* Sr₂TiMnO₆ (P4/mmm): PET-OMat-S (machine-learned potential) (remark: not the ground state) volume 12 Å³/atom
* HgSiN₂ (P3m1), at 2.5 GPa: r²SCAN volume 12 Å³/atom
* TiZr₃O₈ (I4/mmm), at 2 GPa: rigid-ion Morse (force field) volume 11 Å³/atom
* Ba3B2N4 (P212121), +0.8% biaxial strain in the (001) plane: PBEsol volume 19 Å³/atom; vs experiment: unstrained Ba3B2N4 (P212121): volume 19.25 Å³/atom (diffraction)
* CoNiCu (C2): EAM (force field) volume 11 Å³/atom
* tetragonal lanthanum oxyfluoride, -3.6% uniaxial strain along [110]: PBEsol volume 15 Å³/atom; vs experiment: unstrained LaOF (P4/nmm): volume 16.32 Å³/atom (diffraction)
* YInGa2Al2Sb6 (Cm): PBEsol volume 32 Å³/atom
* wurtzite SiGe, -2.4% uniaxial strain along [0001]: r²SCAN volume 21 Å³/atom
* Bi2CdS4 (I-42d): LDA volume 25 Å³/atom
* Ag₃Au₃Sb₂ (R3m), at 4 GPa: PBEsol volume 18 Å³/atom
* PbTiO₂Te (I4mm), at 20 GPa: r²SCAN volume 15 Å³/atom
* HfZrO4 (P21/m), +2.4% biaxial strain in the (010) plane: PET-OMat-S (machine-learned potential) volume 12 Å³/atom
* PbSi₇C₈ (P3m1), -0.75% uniaxial strain along [0001]: GFN1-xTB (tight binding) volume 12 Å³/atom
* Ga₃B₂P₃Sb₂ (R3m): PBE volume 20 Å³/atom
* wurtzite InP (P63mc): PBE volume 26 Å³/atom; vs experiment: InP (F-43m): volume 25.41 Å³/atom (diffraction)
* TiTaCo₃Al₃ (Pmm2), at 3 GPa: PBEsol volume 13 Å³/atom
* ferroelectric orthorhombic zirconium dioxide, -1% biaxial strain in the (100) plane: PET-OMat-S (machine-learned potential) volume 11 Å³/atom; vs experiment: unstrained ZrO2 (Pca21): volume 11.28 Å³/atom (diffraction)
* alpha-titanium: revPBE volume 18 Å³/atom; vs experiment: volume 17.66 Å³/atom (diffraction)
* hexagonal WC (P-6m2): PBE volume 11 Å³/atom; vs experiment: volume 10.38 Å³/atom (300 K, diffraction)
* Sc₃In₂Ga₃ (P-6m2), +1% uniaxial strain along [0001]: LDA volume 20 Å³/atom
* tungsten phosphide (WP) (P6₃mc): PW91 volume 16 Å³/atom; vs experiment: WP (Pnma): volume 14.39 Å³/atom (diffraction)
* Pb₃ZrTi₂O₉ (Pmm2), -1.5% biaxial strain in the (100) plane: LDA volume 13 Å³/atom
* vanadium monoselenide (VSe) (Cmcm), at 4 GPa: PBEsol volume 16 Å³/atom; vs experiment: VSe (P63/mmc) at ambient pressure: volume 16.59 Å³/atom (diffraction)
* RuCo₂Ni₂Si₁₀ (R3m): PBEsol volume 13 Å³/atom
* CaZrIr₆Si₄ (P6/mmm), at 3 GPa: PBE volume 16 Å³/atom
* germania (GeO₂) (I4₁/amd): PBEsol volume 11 Å³/atom; vs experiment: GeO2 (P42/mnm): volume 9.20 Å³/atom (diffraction)
* cubic BZO: AM05 volume 15 Å³/atom; vs experiment: volume 14.73 Å³/atom (diffraction)
* Ga3BP3Sb (Pmm2): PBE volume 20 Å³/atom
* TiGeSi₂N₄O₂ (P1), +1% uniaxial strain along [010]: PBE volume 14 Å³/atom
* silver(I) nitrate (AgNO₃) (R-3c): PBE volume 14 Å³/atom; vs experiment: AgNO3 (Pbca): volume 12.97 Å³/atom (diffraction)
* LaRuFe₂O₆ (R3): PET-OMat-S (machine-learned potential) volume 12 Å³/atom
* Ba₂ZrRuO₆ (Fm-3m): PBE volume 14 Å³/atom